Formula & Space group & System & Theory & Remark & Result & lab value \\
\hline
wolframite nickel tungstate & - & substitutional Pd on the Ni site (PdNi), 25% Pd & HSE06 & not the ground state & unit cell dimension a 4.661 angstrom; unit-cell parameter b 5.729 angstrom; lattice constant c 4.937 angstrom; average bond length at the dopant site (6 nearest neighbors) 2.167 angstrom; change in average atomic volume 2.684 % & - \\
hexagonal Mg$_3$Y$_3$CuGe$_2$ & P-62m & - & r2SCAN & - & unit cell dimension a 7.220 angstrom; lattice constant c 4.283 angstrom & - \\
monoclinic In$_2$ZrSe$_3$ & P2$_1$/m & substitutional Sb on the Se site (SbSe) (3-fold site), 1 in 12 & r²SCAN+rVV10 & - & unit cell dimension a 7.787 angstrom; unit-cell parameter b 3.896 angstrom; lattice constant c 10.62 angstrom; average bond length at the dopant site (3 nearest neighbors) 2.940 angstrom; change in average atomic volume -1.248 % & - \\
Y3Al4Ge2 & P31m & As substituting for Ge, 1 in 6 & r2SCAN & - & unit cell dimension a 7.118 angstrom; lattice constant c 4.153 angstrom; average bond length at the dopant site (9 nearest neighbors) 2.936 angstrom; change in average atomic volume -0.095 % & - \\
rhombohedral Pt$_2$PdSi$_4$ & R-3m & - & r2SCAN & - & unit cell dimension a 3.854 angstrom; lattice constant c 25.98 angstrom & - \\
rhombohedral YZr$_2$Co$_9$ & R3m & - & PBEsol & - & unit cell dimension a 4.775 angstrom; lattice constant c 23.84 angstrom & - \\
orthorhombic Co$_6$Ni$_3$Cu & Amm2 & - & r2SCAN & - & unit cell dimension a 4.032 angstrom; unit-cell parameter b 12.32 angstrom; lattice constant c 4.318 angstrom & - \\
tetragonal Sr$_2$Cu$_2$CoO$_2$Se$_2$ & I4/mmm & substitutional Mn on the Cu site (MnCu), 1 in 8 & PBEsol & - & unit cell dimension a 3.871 angstrom; lattice constant c 19.52 angstrom; average bond length at the dopant site (8 nearest neighbors) 2.635 angstrom; change in average atomic volume 1.535 % & - \\
orthorhombic nickel carbodiimide & Cmcm & substitutional P on the N site (PN), 1 in 16 & PBEsol & - & unit cell dimension a 3.098 angstrom; unit-cell parameter b 5.319 angstrom; lattice constant c 9.301 angstrom; average distance from the dopant site to its nearest neighbor 1.631 angstrom; change in average atomic volume 3.183 % & - \\
trigonal ordered W$_{0.5}$Mo$_{0.5}$SeTe & P3m1 & substitutional Bi on the Te site (BiTe) (site 2 of 4), 1 in 12 & r²SCAN+D3(BJ) & - & unit cell dimension a 3.403 angstrom; lattice constant c 27.31 angstrom; average bond length at the dopant site (3 nearest neighbors) 2.875 angstrom; change in average atomic volume -0.213 % & - \\
tetragonal ordered Mg$_{0.25}$Cd$_{0.25}$Zn$_{0.5}$O & P-42m & substitutional Bi on the Mg site (BiMg), 1 in 4 & r2SCAN & - & unit cell dimension a 4.761 angstrom; lattice constant c 4.702 angstrom; average bond length at the dopant site (4 nearest neighbors) 2.246 angstrom; change in average atomic volume 3.984 % & - \\
hexagonal InGaAlN$_3$ & P6$_3$mc & substitutional Ti on the In site (TiIn), 1 in 8 & r2SCAN & - & unit cell dimension a 3.255 angstrom; lattice constant c 16.10 angstrom; average bond length at the dopant site (4 nearest neighbors) 1.939 angstrom; change in average atomic volume -0.677 % & - \\
Sr2NH & P-3m1 & - & HSE06 & - & unit cell dimension a 3.721 angstrom; lattice constant c 6.572 angstrom; crystal density 4.008 g/cm^3; ⟨d$_{NN}$⟩ 2.634 angstrom; mean nearest-neighbour (NN) distance of strontium for a coordination number of 6 2.712 angstrom & - \\
trigonal K$_2$BaMnV$_2$O$_8$ & P-3m1 & - & HSE06 & - & unit cell dimension a 5.721 angstrom; lattice constant c 7.372 angstrom & a = 5.734, c = 7.386 Å (293 K, diffraction) \\
D019 Ti$_3$In & P6$_3$/mmc & substitutional Na on the Ti site (NaTi), 16.7% Na & r2SCAN & - & unit cell dimension a 5.971 angstrom; lattice constant c 4.847 angstrom; average bond length at the dopant site (12 nearest neighbors) 3.002 angstrom; change in average atomic volume 4.306 % & - \\
tetragonal strontium orthostannate & P4$_2$/ncm & substitutional Bi on the Sn site (BiSn), 1 in 4 & PBEsol & - & unit cell dimension a 5.890 angstrom; lattice constant c 12.34 angstrom; average bond length at the dopant site (6 nearest neighbors) 2.183 angstrom; change in average atomic volume 3.398 % & - \\
tetragonal TiRh$_4$Zn$_2$Al & P4/mmm & substitutional Hf on the Ti site (HfTi), 1 in 4 & r2SCAN & - & unit cell dimension a 4.248 angstrom; lattice constant c 6.058 angstrom; average bond length at the dopant site (8 nearest neighbors) 2.667 angstrom; change in average atomic volume 1.216 % & - \\
monoclinic K$_2$SCl$_6$ & C2/m & - & r2SCAN & - & unit cell dimension a 11.91 angstrom; unit-cell parameter b 6.876 angstrom; lattice constant c 6.876 angstrom & - \\
chalcopyrite-type CuPN$_2$ & - & substitutional Be on the Cu site (BeCu), 1 in 8 & r2SCAN & - & unit cell dimension a 4.415 angstrom; lattice constant c 7.714 angstrom; average bond length at the dopant site (4 nearest neighbors) 1.891 angstrom; change in average atomic volume -1.764 % & - \\
orthorhombic Sr$_3$AsBi & Pmmn & - & HSE06 & - & unit cell dimension a 4.830 angstrom; unit-cell parameter b 7.708 angstrom; lattice constant c 9.799 angstrom; crystal density 4.978 g/cm^3; ⟨d$_{NN}$⟩ 3.191 angstrom; smallest interatomic separation 3.159 angstrom & - \\
tetragonal Lu$_3$Ru$_2$Ni & P4/mmm & - & r2SCAN & - & unit cell dimension a 3.325 angstrom; lattice constant c 9.756 angstrom; crystal density 12.09 g/cm^3; ⟨d$_{NN}$⟩ 2.840 angstrom; mean nearest-neighbour (NN) distance of lutetium for a coordination number of 8 2.859 angstrom & - \\
Hf2N2O & C2/m & - & r2SCAN & - & unit cell dimension a 13.59 angstrom; unit-cell parameter b 3.239 angstrom; lattice constant c 8.124 angstrom; crystal density 11.36 g/cm^3; ⟨d$_{NN}$⟩ 2.114 angstrom; lattice parameter β (conventional cell) 100.4 degrees & - \\
orthorhombic bismuth vanadate & Pnna & substitutional Hf on the vanadium site (Hf$_{\mathrm{V}}$), 1 in 8 & r2SCAN & - & unit cell dimension a 5.737 angstrom; unit-cell parameter b 11.17 angstrom; lattice constant c 4.913 angstrom; average bond length at the dopant site (4 nearest neighbors) 2.015 angstrom; change in average atomic volume 1.106 % & - \\
magnesium metasilicate post-perovskite & - & - & PBEsol & - & unit cell dimension a 2.692 angstrom; unit-cell parameter b 9.113 angstrom; lattice constant c 6.668 angstrom & - \\